DFT results

Task: estimate the r2SCAN meta-GGA result for Be1 Cu2 Si1 Te4 in #121.
Answer: E_form -0.2 eV per atom

Task: estimate the r2SCAN meta-GGA result for WC-type ZrS in P-6m2.
Answer: volume 18 Å3/atom
In the lab, ZrS (P4/nmm) shows a volume of 19.88 Å³/atom (diffraction).

Task: estimate the r2SCAN+rVV10 result for Rb2 S3 in #36.
Answer: density 3.01 g/cm^3, energy relative to competing phases -42 meV atom⁻¹ and atomization energy per atom 3.14 eV per atom
Experimentally, it has a density of 2.68 g/cm³.

Q: What does r2SCAN+rVV10 give for orthorhombic CuGeO3 in #51?
A: The largest atomic magnetic moment is 0.69 Bohr magnetons, the μ_0M is 0.00 T and the energy of the lowest non-ferromagnetic order relative to the ferromagnetic state is -24.1 meV per magnetic atom.

Q: What does r2SCAN+U give for Ba24OsV7O40 in I-4m2 (remark: the magnetic order is undecided)?
A: The total magnetic moment per atom is 0.1 Bohr magnetons per atom.

Task: estimate the r2SCAN meta-GGA result for Al1 N1 Zr3 in #63.
Answer: elongation of the Wulff shape 1.01, equilibrium morphology flatness 1.05, percentage area of the main crystallographic form in the equilibrium habit 29 %, average surface energy of the equilibrium crystal shape 1.977 J m⁻², 5 nm particle formation energy -0.822 eV per atom and sphericity of the Wulff shape 0.95

Task: estimate the r2SCAN meta-GGA result for Au2 La1 Si2 in #139.
Answer: average energy of a set of vacancies 1.14 eV

Q: What does r2SCAN, for its lowest face give for Ba2 Bi2 O5 in #14?
A: The specific surface energy is 0.31 J m⁻² and the surface ionization energy is 4.99 eV.